Calculated properties

CaInAlSe₄ (I-4), -1% (100) biaxial strain by DFT-PBEsol -> cell volume per atom 27 A^3/atom
SrCaSnPbTe4 (P2/m), +1% uniaxial strain along [010] by DFT-r2SCAN -> cell volume per atom 35 A^3/atom
TaV3B4 (Pm) by DFT-r2SCAN -> cell volume per atom 10 A^3/atom
NiFe₆Ge₆ (Immm) by DFT-r2SCAN -> cell volume per atom 13 A^3/atom
Sr₂Cu₂Al (R-3m) by DFT-r2SCAN -> cell volume per atom 29 A^3/atom
RuFeZn₄ (Pmmm) by SevenNet-0 (machine-learned potential) -> cell volume per atom 14 A^3/atom
Pt3Ni3Mg2 (Pmmm) by DFT-PBEsol -> cell volume per atom 13 A^3/atom
Sc6CN2 (C2/m) by HISS -> cell volume per atom 16 A^3/atom
C₁₂H₃₀I₄N₂ (C2/m) by WC (remark: doubtful: it relaxed to a cell whose proportions differ from the given one's by over 8%) -> cell volume per atom 12 A^3/atom; vs experiment: volume = 11.72 Å³/atom (295 K, diffraction)
Y4Hf3 (I4/mmm), +1% biaxial strain in the (001) plane by DFT-r2SCAN -> cell volume per atom 28 A^3/atom
NbCr₅Mo₆ (Immm) by DFT-r2SCAN -> cell volume per atom 14 A^3/atom
Sc₄S₃ (Cmmm), -1.5% (001) biaxial strain by DFT-r2SCAN -> cell volume per atom 19 A^3/atom
Pd₄SnSb (P4mm) by SevenNet-l3i5 (machine-learned potential) -> cell volume per atom 18 A^3/atom
Pt5NiZn4 (P4/mmm) by SCAN -> cell volume per atom 14 A^3/atom
potassium trifluoromanganate (I4/mcm), +1.5% [001] uniaxial strain by DFT-PBEsol (remark: not the ground state) -> cell volume per atom 15 A^3/atom; vs experiment: unstrained KMnF3 (Pm-3m): volume = 14.65 Å³/atom (293 K, diffraction)
C₂H₆N₁₀S₂ (P-1), at 3 gigapascals by r2SCAN+D3(BJ) -> cell volume per atom 9 A^3/atom
K₂NaLaF₆ (I4/m) by DFT-r2SCAN -> cell volume per atom 18 A^3/atom
AuCuBr₆ (P3) by PET-OMAD-S (machine-learned potential) -> cell volume per atom 26 A^3/atom
Ni6SiGe (R-3m), +0.5% uniaxial strain along [0001] by DFT-r2SCAN -> cell volume per atom 11 A^3/atom
C₃H₆N₆O₅ (P2₁/c), at 1.5 gigapascals by HSE06+D3(BJ) -> cell volume per atom 9 A^3/atom; vs experiment: C3H6N6O5 (P21/c) at ambient pressure: volume = 9.64 Å³/atom (173 K, diffraction)
Sn₃ZnS₄ (Pm-3m) by DFT (LDA) -> cell volume per atom 21 A^3/atom
Mg₂Cd₂S₂TeSe (P4/mmm) by DFT-PBEsol -> cell volume per atom 22 A^3/atom
YIr₂P₂ (P4/nmm) by DFT-r2SCAN -> cell volume per atom 16 A^3/atom
K₂BaSiSe₄ (I-42m) by DFT-HSE06 -> cell volume per atom 34 A^3/atom